Within r2SCAN meta-GGA, GdLuSeS in R3m is found to have an E_f of -2.05 eV/atom.
RbPb₂F₅ in I4/mcm, tetragonal was studied in r²SCAN+rVV10, where its theoretical density equals 6.77 g/cc, its energy relative to the most stable decomposition products equals 62 meV atom⁻¹ and its E_coh equals 4.05 eV/atom.
Within r2SCAN meta-GGA, Cs₃KPb₄ in P-4n2, tetragonal is found to have a theoretical density of 5.07 g/cc, an energy relative to the most stable decomposition products of 94 meV atom⁻¹ and an E_coh of 2.07 eV/atom.
Within r2SCAN meta-GGA, KMgAlH₆ in I4/mmm, tetragonal is found to have a magnetic moment of 0.00 μ_B/atom.
TlBaBiSnTe₅ in Cmc2₁, orthorhombic was studied in HSE06 hybrid DFT, where its calculated band gap equals 0.17 eV.
BaSnF₄ in P4/mmm, tetragonal was studied in r2SCAN meta-GGA, where its shear elastic modulus equals 22 GPa and its E equals 61 GPa.
Ba2La3Ti3O12 in P4/mmm was studied in DFT (PBE), where its theoretical density equals 5.88 g/cc, its energy relative to the most stable decomposition products equals 98 meV atom⁻¹, its E_coh equals 6.62 eV/atom and its electronic density of states at the Fermi level N(EF) equals 0.14 per eV per atom.
scheelite KReO₄ was studied in DFT (PBE), where its volume per atom equals 18.4 Å³/atom. When it is measured, the volume is 16.92 Å³/atom (diffraction).
Within HSE06 hybrid DFT, β-MgCl₂ is found to have a calculated band gap of 6.95 eV. In experiments on MgCl2 (R-3m), the band gap is 9.2 eV.
Within r2SCAN meta-GGA, BiCrO₄ in I4₁/amd, tetragonal is found to have an E_f of -1.68 eV/atom.
Within DFT (PBE), ZrOsGa in P-62m is found to have a shear elastic modulus of 60 GPa and an E of 161 GPa.
Within r2SCAN meta-GGA, K₂VAsO₅ in Pma2, orthorhombic is found to have an E_f of -2.13 eV/atom.
Within HSE06 hybrid DFT, TlCu₃S₂ in P6₃/mmc, hexagonal is found to have a calculated minimum direct energy gap of 1.69 eV, a theoretical density of 4.71 g/cc and an energy relative to the most stable decomposition products of 24 meV atom⁻¹.
Tl₄MnS₃ in P-3m1, trigonal was studied in r2SCAN meta-GGA, where its theoretical density equals 7.25 g/cc, its energy relative to the most stable decomposition products equals 39 meV atom⁻¹ and its E_coh equals 3.12 eV/atom.
Mn3(PO4)2 in R-3m was studied in r²SCAN+U, where its E_f equals -2.34 eV/atom. In experiments on Mn3(PO4)2 (amorphous), the formation enthalpy is -3076.5 kJ/mol, or -2.4527 eV/atom (298 K).
Pb₂MnTeO₆ in C2/m, monoclinic was studied in r²SCAN+U, where its largest site-resolved magnetic moment equals 4.21 μ_B, its saturation magnetisation μ_0M_s equals 0.00 T and its energy of the lowest non-ferromagnetic order relative to the ferromagnetic state equals -27 meV per magnetic atom.
Within HSE06 hybrid DFT, RbCuAu₂Te₂ in Cmme, orthorhombic is found to have a calculated band gap of 1.08 eV.
Cd₃C₂Se₂I₄ in Pm, monoclinic was studied in HSE06 hybrid DFT, where its calculated band gap equals 2.66 eV.
Within AFQMC on cohesion (with the RPA's size correction), BaGeTeO₆ in P312, trigonal is found to have an auxiliary-field QMC cohesive energy E_coh of 4.74 eV/atom and a correlation share of E_coh of 48 %.
Ba₂LuBeO₃(BO₃) in Cm, monoclinic was studied in r2SCAN meta-GGA, where its E_f equals -3.18 eV/atom.
Na3Ag2Te2I in R-3m was studied in r²SCAN+rVV10, where its shear elastic modulus equals 13 GPa and its E equals 33 GPa.
Within r²SCAN+rVV10, Ra3Ba5Pb4 in Pm is found to have a magnetic moment of 0.00 μ_B/atom.
LiAlP₂S₆ in C2/c, monoclinic was studied in HSE06 hybrid DFT, where its calculated band gap equals 3.68 eV.
Within r²SCAN+U, Sr₃Ti₂Tc₂O₁₁ in Cmm2, orthorhombic is found to have a largest site-resolved magnetic moment of 1.44 μ_B, a saturation magnetisation μ_0M_s of 0.00 T and an energy of the lowest non-ferromagnetic order relative to the ferromagnetic state of -431 meV per magnetic atom.